According to r2SCAN, copper manganese arsenide (P-62m, hexagonal) has a computed E_gap of 0.00 eV.

At the PBE level, B2Rh3U (P6/mmm, hexagonal) shows a maximum local magnetic moment of 2.10 Bohr magnetons, a volume magnetization μ_0M of 0.33 T, a magnitude of the spin polarization at the Fermi level of 74 % and an energetic preference for ferromagnetism over the lowest-lying alternative ordering of 18 meV per magnetic atom.

According to r2SCAN+D4, β-GaO(OH) (Pmn21) has a net spin moment of 0.00 μB/atom.

In the lab, Ba3S5Ti (I4/mcm) shows a volume of 27.40 Å³/atom (diffraction). At the r2SCAN+rVV10 level, Ba3S5Ti (I4/mcm, tetragonal) shows an average volume per atom of 27.3 Å3/atom.

At the r2SCAN+rVV10 level, AtISe (Cm, monoclinic) shows a net spin moment of 0.00 μB/atom.

According to r2SCAN, Be3NiTi2 (R-3m, rhombohedral) has a net spin moment of 0.34 μB/atom.

At the HSE06 level, Hf3O11Ta2 (P2_1/c, monoclinic) shows a computed E_gap of 4.94 eV.

According to HSE06, CaMg4O5 (C2/m, monoclinic) has a computed E_g^dir of 6.09 eV, a calculated density of 3.53 g cm⁻³ and a formation energy ΔE_cp relative to the most competing phases of 72 meV/atom.

According to r2SCAN+U, manganese(II) tellurite (P6_3mc, hexagonal) has a net spin moment of 0.00 μB/atom.

At the r2SCAN+U level, AsMnO5Sc (C2/c, monoclinic) shows a net spin moment of 0.00 μB/atom.

At the r2SCAN+U level, CoF6FeLi (P4_2nm, tetragonal) shows a formation energy per atom of -2.68 eV per atom.

At the r2SCANh level, FO3Ti2 (Amm2, orthorhombic) shows a net spin moment of 0.00 μB/atom.